{"formula": "O₂Si", "sg": "P6₃22", "case": "point defect Mg_{Si}, 1 in 12", "xc": "DSH", "theoretical maximum gap around the Fermi energy [eV]": 5.188, "total spin magnetic moment of the cell [Bohr magnetons]": 2, "largest atomic spin magnetic moment [Bohr magnetons]": 0.559, "experiment": "undoped O2Si (quartz, P3121): band gap = 9.0 eV (approximate)"}
{"formula": "PtS₈Se₂Sn₄", "sg": "P3m1", "case": "point defect As_{Se} (next to 3 Pt), 1 in 6", "xc": "HSE06+D3(BJ)", "theoretical maximum gap around the Fermi energy [eV]": 0.352, "theoretical occupied-unoccupied gap [eV]": 0.000}
{"formula": "Cd₄Te₇Zn₃", "sg": "R3m", "case": "point defect Ag_{Cd} (site 1 of 4), 1 in 12", "xc": "DFT-HSE06", "theoretical maximum gap around the Fermi energy [eV]": 1.361, "theoretical occupied-unoccupied gap [eV]": 0.000}
{"formula": "Li2SnGeS4", "sg": "Cm", "case": "neutral Sn interstitial, 32-atom cell", "xc": "r2SCAN0", "theoretical maximum gap around the Fermi energy [eV]": 2.183, "theoretical occupied-unoccupied gap [eV]": 2.183}
{"formula": "Cd₅Se₅TeZn", "sg": "P3", "xc": "r2SCAN+D3(BJ)-ATM", "theoretical maximum gap around the Fermi energy [eV]": 1.089, "theoretical occupied-unoccupied gap [eV]": 1.089}
{"formula": "M-type LuTaO4", "sg": "C2/c", "case": "In substituting for Lu, 1 in 4", "xc": "DFT-HSE06", "theoretical maximum gap around the Fermi energy [eV]": 5.071, "theoretical occupied-unoccupied gap [eV]": 5.071}
{"formula": "ordered Sn₀.₂₅Ge₀.₂₅Si₀.₅Se₂", "sg": "C2", "xc": "DFT-HSE06", "theoretical maximum gap around the Fermi energy [eV]": 2.630, "theoretical occupied-unoccupied gap [eV]": 2.630}
{"formula": "ordered Mg₀.₂₅Cd₀.₅Hg₀.₂₅S", "sg": "Pm", "case": "neutral point defect Hgᵢ, 32-atom cell", "xc": "HISS", "theoretical maximum gap around the Fermi energy [eV]": 2.132, "theoretical occupied-unoccupied gap [eV]": 2.132}
{"formula": "ZnAl2Se4", "sg": "I-42m", "case": "Sn substituting for Al, 1 in 10", "xc": "DFT-HSE06", "theoretical maximum gap around the Fermi energy [eV]": 1.370, "theoretical occupied-unoccupied gap [eV]": 0.632, "total spin magnetic moment of the cell [Bohr magnetons]": 1, "largest atomic spin magnetic moment [Bohr magnetons]": 0.181, "experiment": "undoped ZnAl2Se4 (I-4): band gap = 3.52 eV (13 K, optical energy gap)"}
{"formula": "GaInS₃", "sg": "P6₁", "case": "point defect Mo_{Ga}, 1 in 6", "xc": "DD-RSH-CAM", "remark": "doubtful", "theoretical maximum gap around the Fermi energy [eV]": 1.657, "experiment": "undoped GaInS3 (P61): band gap = 2.73 eV (imaging spectroscopic ellipsometry)"}
{"formula": "Ba₂Se₅Si", "sg": "Cm", "case": "neutral point defect V_{Se} (site 3 of 4), 32-atom cell", "xc": "HISS", "theoretical maximum gap around the Fermi energy [eV]": 2.432, "theoretical occupied-unoccupied gap [eV]": 2.432}
{"formula": "F₆InLi₂Na", "sg": "R3", "case": "point defect Pb_{Li} (site 1 of 2), 1 in 8", "xc": "DFT-PBEsol", "theoretical maximum gap around the Fermi energy [eV]": 3.822, "theoretical occupied-unoccupied gap [eV]": 0.000}
{"formula": "HgMgTe2", "sg": "R3m", "case": "neutral Te-on-Hg antisite, 28-atom cell", "xc": "HSE06@PBE", "theoretical maximum gap around the Fermi energy [eV]": 1.527, "theoretical occupied-unoccupied gap [eV]": 1.527}
{"formula": "MgP₂", "sg": "P4₃2₁2", "xc": "DD-r2SCANH", "theoretical maximum gap around the Fermi energy [eV]": 2.406, "theoretical occupied-unoccupied gap [eV]": 2.406}
{"formula": "ordered In₀.₅Ga₀.₂₅Al₀.₂₅Sb", "sg": "P-4m2", "case": "neutral point defect Al_{Ga}, 32-atom cell", "xc": "RS-DDH", "theoretical maximum gap around the Fermi energy [eV]": 0.568, "theoretical occupied-unoccupied gap [eV]": 0.568}
{"formula": "cubic O₇V₂Zr", "sg": "Pa-3", "case": "point defect In_{Zr}, 1 in 4", "xc": "DFT-HSE06", "theoretical maximum gap around the Fermi energy [eV]": 3.911, "theoretical occupied-unoccupied gap [eV]": 0.000, "total spin magnetic moment of the cell [Bohr magnetons]": 1, "largest atomic spin magnetic moment [Bohr magnetons]": 0.074, "experiment": "undoped O7V2Zr (Pa-3): optical gap = 2.05 eV (ceramic, 298 K, UV-vis absorption)"}
{"formula": "Bi3AsS6", "sg": "Cmc21", "case": "Sb substituting for S (next to 1 As and 3 Bi), 1 in 24", "xc": "DFT-HSE06", "theoretical maximum gap around the Fermi energy [eV]": 0.754, "theoretical occupied-unoccupied gap [eV]": 0.754, "total spin magnetic moment of the cell [Bohr magnetons]": 1, "largest atomic spin magnetic moment [Bohr magnetons]": 0.340}
{"formula": "AlO₄W", "sg": "C2/m", "case": "point defect Pt_{Al}, 1 in 8", "xc": "DFT-HSE06", "theoretical maximum gap around the Fermi energy [eV]": 0.945, "theoretical occupied-unoccupied gap [eV]": 0.666, "total spin magnetic moment of the cell [Bohr magnetons]": 0.999, "largest atomic spin magnetic moment [Bohr magnetons]": 0.406}
{"formula": "Rb3FeO3", "sg": "C2/m", "case": "In substituting for Fe, 1 in 4", "xc": "HISS", "theoretical maximum gap around the Fermi energy [eV]": 3.896, "theoretical occupied-unoccupied gap [eV]": 3.896, "total spin magnetic moment of the cell [Bohr magnetons]": 5, "largest atomic spin magnetic moment [Bohr magnetons]": 3.941}
{"formula": "Ba₃MoO₆", "sg": "R-3", "case": "point defect S_{O} (site 1 of 2), 1 in 24", "xc": "TM", "theoretical maximum gap around the Fermi energy [eV]": 2.193, "theoretical occupied-unoccupied gap [eV]": 2.193}
{"formula": "CaI₂", "sg": "R-3m", "case": "point defect S_{I}, 1 in 24", "xc": "HSE06+D3", "theoretical maximum gap around the Fermi energy [eV]": 3.141, "theoretical occupied-unoccupied gap [eV]": 1.543, "total spin magnetic moment of the cell [Bohr magnetons]": 1, "experiment": "undoped CaI2 (P-3m1): band gap = 6.0 eV"}
{"formula": "AlAs₃B₂", "sg": "I-4m2", "case": "point defect Cd_{Al}, 1 in 9", "xc": "DFT-HSE06", "theoretical maximum gap around the Fermi energy [eV]": 0.917, "theoretical occupied-unoccupied gap [eV]": 0.000}
{"formula": "PbSe₂Sr", "sg": "P4/mmm", "case": "point defect Sb_{Pb}, 1 in 8", "xc": "optB86b-vdW", "theoretical maximum gap around the Fermi energy [eV]": 0.899, "theoretical occupied-unoccupied gap [eV]": 0.000}
{"formula": "RbScTe2", "sg": "R-3m", "case": "Bi substituting for Te, 1 in 14", "xc": "DFT-PBEsol", "theoretical maximum gap around the Fermi energy [eV]": 0.458, "theoretical occupied-unoccupied gap [eV]": 0.000}